Calculated properties

As measured, AlGa2N3 (alloy, P63mc) has a band gap of 4.09 eV (film, photoluminescence peak). According to DFT-PBE, AlGa2N3 (aluminum gallium nitride) (Cmc2_1) (+3.6% axial strain in the [010] direction) has a calculated band gap E_g of 2.5 eV. At the DFT-PBE level, hcp Cu (P63/mmc) (at 3 GPa) shows a lowest optical phonon frequency at Γ (imaginary shown as negative) of 119.9 cm⁻¹. At the optB86b-vdW+U level, ScAsO4 (I-4) shows a m_e* of 0.96 m0. At the DFT-PBEsol level, CCsNS (Pnma) (strained +1.2% in shear between [010] and [001]) (remark: without LO-TO splitting) shows a maximum zone-center phonon frequency (no LO-TO splitting) of 2068 cm⁻¹.